HSE06@PBE predicts that B3 magnesia has a calculated minimum vertical band gap of 5.211 eV. As measured, MgO (Fm-3m) has a band gap of 7.8 eV.

r2SCAN0 predicts that InGaP2 [P3m1] has a calculated minimum vertical band gap of 2.162 eV. When Ga0.5In0.5P (alloy, F-43m) is measured, the band gap is 1.9 eV (298 K, direct, random alloy (disordered Ga/In)).

r2SCAN+D3(BJ) gives fluorite cadmium(II) fluoride [Fm-3m] a calculated minimum vertical band gap of 4.269 eV. Experiment gives it a smallest direct gap of 8.7 eV.

PBEsol predicts that Hf2ZrGeO8 [Pmm2] has a calculated minimum vertical band gap of 2.118 eV.